Task: estimate the r²SCAN+rVV10 result for beta-Fe2O(PO4).
Answer: largest atomic moment 3.72 μB, magnetisation 0.00 T, size of the spin polarisation at Fermi level 0.0 % and lead of parallel spins over the best other order -86 meV per magnetic atom
As measured, Fe2O(PO4) (Pnma) has an ordered moment of 4.22 μB (for Fe, the larger of two iron sites, at 12.1 K).

Q: What does r²SCAN+U give for triclinic Th8Mo4O15(O2)(PO4)8 (space group P1, No. 1)?
A: The density is 4.15 g/cm³ and the energy above competing phases is 42 meV/atom.